HfScSi in Ima2, No. 46 by GGA-PBEsol => density of states within about 0.2 eV of the Fermi energy 1.129 states/eV per atom, Voigt–Reuss–Hill shear modulus 67.68 GPa, VRH Young's modulus 169.6 GPa, Poisson's ratio from the Hill-averaged bulk and shear moduli 0.253, longitudinal sound speed in the polycrystalline material 5.245 km/s, transverse wave speed cT in a polycrystalline solid 3.015 km/s
ScAg2In4 in P4/mmm, No. 123 by GGA-PBEsol => second-order elastic constant C33 115.4 GPa, second-order elastic constant C44 37.44 GPa, Poisson's ratio from the Hill-averaged bulk and shear moduli 0.313, longitudinal sound speed in the polycrystalline material 3.837 km/s, transverse wave speed cT in a polycrystalline solid 2.000 km/s, θD from the mean sound velocity 239.8 K
AlIn3P3Sb in Pm, -1.2% uniaxial strain along [100] by r²SCAN => total energy per atom referenced to zero strain 0.703 meV per atom, uniaxial stress (tension positive) -0.702 GPa
Sc2Al2GeO8 in C2/m by r²SCAN => effective mass of electrons 0.65 m₀
CrAlCl6 in R-3, No. 148 by GGA-PBEsol => harmonic average of the effective mass of holes over crystal directions 3.319 m₀, Voigt–Reuss–Hill shear modulus 34.10 GPa, VRH Young's modulus 80.63 GPa, second-order elastic constant C11 76.04 GPa, second-order elastic constant C12 9.55 GPa, second-order elastic constant C13 30.03 GPa
CaThI4Br2 in C2 by PET-MAD-S 1.6+D3(BJ) (machine-learned potential) => volume per atom 41.9 Å³ per atom
BiSc3S2Te4 in R3m, No. 160 by HISS => calculated electronic band gap 1.55 eV
NiBiIn4 in P4/mmm, No. 123 by HSE => calculated electronic band gap 0.00 eV
Ti4C3 in C2/m, No. 12 by r²SCAN => e-ph coupling constant 0.339, average distance an electron travels between collisions at room temperature 6.907 nm
Cs2ScAlTe4 in C2, No. 5, +3% biaxial strain in (001), no Poisson relaxation by HSE => calculated minimum direct band gap 2.900 eV
ZnN6 in P2_1/c, No. 14, uniaxially strained by -1.5% along [010] by GAM => calculated electronic band gap 3.70 eV
TaVCSe2 in P3m1 by rVV10 => lowest optical phonon frequency at Γ (imaginary shown as negative) 100.1 cm^-1
TiNb3Mo2C3 in P3m1, No. 156 by MACE-MPA-0 (machine-learned potential) => volume per atom 13.2 Å³ per atom
ScInS3 in Cmc2_1, No. 36 by PET-OMat-S+D3(BJ) (machine-learned potential) => heat of formation -1.32 eV atom⁻¹
alpha-ZrSi by optPBE-vdW => density of states within about 0.2 eV of the Fermi energy 0.262 states/eV per atom, energy relative to the Cmcm phase -0.93 meV per atom
SnGe3 in R-3m, +3% uniaxial strain along [11-20], other dimensions held by HSE => calculated electronic band gap 0.00 eV
AlZn3 in R-3m, No. 166, +1.5% biaxial strain parallel to (0001) by MS2 => calculated electronic band gap 0.00 eV
chalcopyrite CdGeP2 in I-42d by r²SCAN => heat of formation -0.17 eV atom⁻¹; vs measured: formation enthalpy = -97.2 kJ/mol
Ca2RhNiZn in Imm2, No. 44 by r²SCAN => maximum distance from Ca to its first-shell neighbors 3.513 Å
CrRu3 in Pm-3m, No. 221 by r²SCAN => calculated electronic band gap 0.00 eV
SnSi4C in Imm2, No. 44, at 8 GPa by HSE => calculated electronic band gap 0.00 eV
WC-type MoP, +2% biaxial strain parallel to (11-20) by r2SCAN+rVV10 => volume per atom 14.7 Å³ per atom; vs measured: unstrained MoP (P-6m2): volume = 14.35 Å³/atom (diffraction)
Na2YbCl4 in I4/mmm, No. 139 by r²SCAN => lowest optical phonon frequency at Γ (imaginary shown as negative) -89.29 cm^-1
TaNi2Ag in P4/mmm, No. 123 by GGA-PBEsol => compression modulus 168 GPa
PbCd4Te2Se3 in Cm, No. 8 by PET-MAD-S 1.6+D3(BJ) (machine-learned potential) => Voigt–Reuss–Hill shear modulus 11.10 GPa, VRH Young's modulus 29.77 GPa, maximum zone-centre phonon frequency ω_max of the modelled cell 202.1 cm^-1, Poisson's ratio from the Hill-averaged bulk and shear moduli 0.341, longitudinal sound speed in the polycrystalline material 2.768 km/s, transverse wave speed cT in a polycrystalline solid 1.361 km/s
Hg4LaCd in P4/mmm, No. 123, keeping the Mg4LaCd lattice by HSE => density of states within about 0.2 eV of the Fermi energy 0.408 states/eV per atom
CsNa2As in Fm-3m, No. 225 by PET-OMat-S (machine-learned potential) => heat of formation -0.26 eV atom⁻¹
CaBi2ZrO6 in R3, No. 146 by r2SCAN+D3(BJ) => heat of formation -2.44 eV atom⁻¹
Rb2Li2ZrTe4 in C222 by DFT-LDA => volume per atom 32.7 Å³ per atom
NbS in P-6m2, No. 187, +2% biaxial strain in (10-10), no Poisson relaxation by r²SCAN (remark: without LO-TO splitting) => highest-frequency Γ mode without LO–TO splitting 332 cm^-1
CH4 in C2/c, No. 15, at 6 GPa by rVV10 => volume per atom 6.0 Å³ per atom
Pd3Ag2Sn in P2/m, No. 10 by r2SCAN+SOC => volume per atom 16.5 Å³ per atom